Computed values

Ni2W (space group Immm)
functional: HISS
calculated band gap E_g: 0.00 eV

Al2CoCuRh2Ti2 (space group P-4m2), Al-site Pb (PbAl), 1 out of 8
functional: SevenNet-0 (machine-learned potential)
substitution energy E_sub: 2.10 eV

Mg2RhSi (space group P63/mmc)
functional: HSE06
remark: doubtful
density of states N(E) averaged over approximately E_F ± 0.4 eV: 0.168 states/eV per atom

BaO8Sr5Zr (space group Immm)
functional: HSE06
formation energy: -2.98 eV/atom

Cu3In2O6Sc (space group C2/m)
functional: optPBE-vdW
G_VRH: 36.75 GPa
VRH-averaged elastic modulus E: 100.2 GPa
ΔE_mix vs. R-3m CuInO2 and R-3m CuScO2: 19.70 meV per atom
isotropic Poisson ratio (VRH): 0.364
longitudinal sound velocity v_l (polycrystalline): 5.559 km/s
aggregate shear-wave velocity V_S: 2.574 km/s

La3Ru (space group Pnma), Fe substituting for Ru, 1 in 8
functional: r2SCAN
substitution energy E_sub: 1.68 eV

Ag16Ca6N (space group Im-3m), neutral interstitial Ag (Ag_i), supercell of 46 atoms
functional: r2SCAN
maximum host-atom displacement Δr_max: 1.215 angstrom

WCoGe (space group P-62m), (10-10) surface, 5.2 Å film
functional: PBEsol
net magnetic moment μ: 0.15 μB per atom

GeIr2Mg4Si (space group P-6m2), (11-20) facet, film thickness 8.4 Å
functional: r2SCAN
density of states N(E) averaged over approximately E_F ± 0.2 eV: 0.347 states/eV per atom

CdHg4Se2Te3 (space group I-4m2), (100) facet, film thickness 9.0 Å
functional: PBEsol
specific surface energy: 0.19 J/m^2

CuFe2S3 (space group Pnma), S-site Cl (ClS) (next to 2 Cu and 2 Fe), 1 out of 12
functional: PBEsol+SOC
total spin magnetic moment of the cell: 0.420 Bohr magnetons
maximum local spin moment: 0.146 Bohr magnetons
maximum on-site orbital magnetic moment (absolute value): 0.002 Bohr magnetons

Al3As2InSb2 (space group R3m), (11-20) facet, film thickness 6.4 Å
functional: PBEsol
E_vac − E_VBM: 5.03 eV

NbS5V (space group P21/m)
functional: HSE12s+SOC
density of states N(E) averaged over approximately E_F ± 0.4 eV: 0.152 states/eV per atom

Rb2NaRhBr6 (space group P-3m1)
functional: HSE06
calculated direct band gap: 3.198 eV

AgO8Pd6Y (space group Pm-3), O-site F (FO), 1 out of 16
functional: LDA
remark: doubtful: it includes the strain energy of another functional's geometry
substitution energy E_sub: 0.42 eV

RaMg2S3 (space group Immm), (010) surface, 10.4 Å film
functional: r2SCAN
electron affinity: 2.30 eV

BiBrCa4Te2 (space group I4/mmm), (100) facet, film thickness 12.5 Å
functional: PBEsol
electron affinity: 2.99 eV

Al4Mo2NbPt4 (space group Cm), neutral Pt vacancy (VPt) (next to 2 Al, 2 Mo, 2 Nb and 6 Pt), 33 atoms per supercell, pure elements as reference
functional: r2SCAN
formation enthalpy: 2.24 eV

MgS4TeZn4 (space group R3m), (11-20) facet, film thickness 5.9 Å
functional: HSE06
specific surface energy: 0.38 J/m^2

Co2TaTi (space group P4/mmm), (110) facet, film thickness 4.0 Å
functional: PBEsol
specific surface energy: 2.34 J/m^2

As3SnZn2 (space group Cc), (010) facet, film thickness 12.2 Å
functional: HSE06
calculated band gap E_g: 0.00 eV

Ag3ScZn2 (space group P63/mmc), Sc-site Zr (ZrSc), 1 out of 6
functional: r2SCAN+SOC
remark: doubtful: it includes the strain energy of another functional's geometry
substitution energy E_sub: 0.60 eV

Ti2Ni (space group Cmcm)
functional: PBEsol
volume per atom: 14.4 Å^3/atom
experimental value: Ti2Ni (Fd-3m): volume = 14.94 Å³/atom (diffraction)

Hf4N8SnZr (space group Amm2)
functional: PBEsol
highest Γ-point phonon frequency of the simulation cell: 728.5 cm-1

CrITe2 (space group C2/m)
functional: HISS
calculated band gap E_g: 0.64 eV

Fe3Ge (space group Fm-3m), (110) surface, 4.0 Å film
functional: PBEsol
WF: 4.62 eV

Ge2HfSc2 (space group P4/mbm), (100) facet, film thickness 7.1 Å
functional: PBEsol
specific surface energy: 2.01 J/m^2

Na2LiCoH6 (space group Fm-3m), (110) surface, 7.4 Å film
functional: LDA
calculated band gap E_g: 1.38 eV

Mo5W4Zr (space group P4/mmm), (110) facet, film thickness 4.5 Å
functional: HSE06
calculated band gap E_g: 0.00 eV

LaMgRu (space group P31m), neutral H interstitial (H_i), supercell of 27 atoms
functional: rev-vdW-DF2
density of states N(E) averaged over approximately E_F ± 0.4 eV: 0.568 states/eV per atom

FeLa2O6Pd (space group R-3)
functional: r2SCAN+rVV10
remark: not the ground state; doubtful: it includes the strain energy of another functional's geometry
formation energy: -2.51 eV/atom

Bi2Pd5Sr (space group Immm), (001) facet, film thickness 5.7 Å
functional: r2SCAN+SOC
WF: 4.25 eV